{"compound": "barium metaniobate", "space_group": "P-3, trigonal", "measured": "BaNb2O6 (C2221): band gap = 3.77 eV (powder, diffuse reflectance)", "method": "HSE06 hybrid DFT", "theoretical band gap [eV]": 5.35}
{"compound": "Tb4TaAl12", "space_group": "Im-3m", "method": "r2SCAN meta-GGA", "bulk modulus [GPa]": 85}